Calculated properties

Task: estimate the PBEsol result for tetragonal LiInTe₂ (lithium indium telluride) [#122] (on the lattice of LiGaTe2).
Answer: static dielectric constant 10.3
When unstrained LiInTe2 (tetragonal, I-42d) is measured, the static permittivity is 7.9.

Task: estimate the r²SCAN+D3(BJ) result for NbPtS2Se2 [Pm] (at 3 GPa).
Answer: change in volume -6.694 %

Q: What does r2SCAN give for orthorhombic AgCNS [#58] (+2% biaxial strain in the (001) plane)?
A: The longest distance from S to its first shell of neighbours is 1.646 Å and the strain normal to the (001) plane is -2.862 %.

Task: estimate the vdW-DF-cx result for Pb5GeO8 [P-1] (+2% biaxial strain in the (001) plane) (remark: doubtful).
Answer: hole mass (harmonic mean over directions) 2.054 m_e

Q: What does r²SCANh give for tetragonal scheelite bismuth vanadate?
A: The theoretical band gap is 3.27 eV.

Q: What does LDA give for tetragonal In₂AgLiSe₄ [#82] (+2% biaxial strain in the (100) plane)?
A: The hole mass (harmonic mean over directions) is 0.248 m_e.

Q: What does PBEsol give for YNbN2 [P3m1] (P3m1 order with 12% unlike pairs)?
A: The density of states within about 0.4 eV of the Fermi level is 0.310 states/eV per atom and the energy relative to the P63/mmc order is 218.2 meV/atom.

Q: What does HSE06 give for orthorhombic Rb₂MnF₄ (rubidium tetrafluoromanganate(II)) [#69]?
A: The theoretical band gap is 4.95 eV.

Q: What does PBEsol+DMFT give for tetragonal Fe₈Ir [#139]?
A: The largest lasting moment of a d shell in the paramagnet is 0.803 μB, the largest instantaneous moment of a d shell is 1.997 μB and the mass enhancement of the quasiparticles is 2.031.

Task: estimate the MACE-MPA-0 (machine-learned potential) result for orthorhombic CdPbSe₂ [#26] (remark: without LO-TO splitting).
Answer: highest zone-center phonon 167 cm-1

Q: What does HSE06 give for Ni2Cu4Al [R3m] (-2.4% biaxial strain in the (0001) plane)?
A: The density of states within about 0.2 eV of the Fermi level is 0.278 states/eV per atom and the largest spin moment on one atom is 1.069 μB.

Q: What does r²SCAN+D3(BJ) give for Ba2N [R-3m]?
A: The volume is 34.7 Å³/atom.
When it is measured, the volume is 35.03 Å³/atom (293 K, diffraction).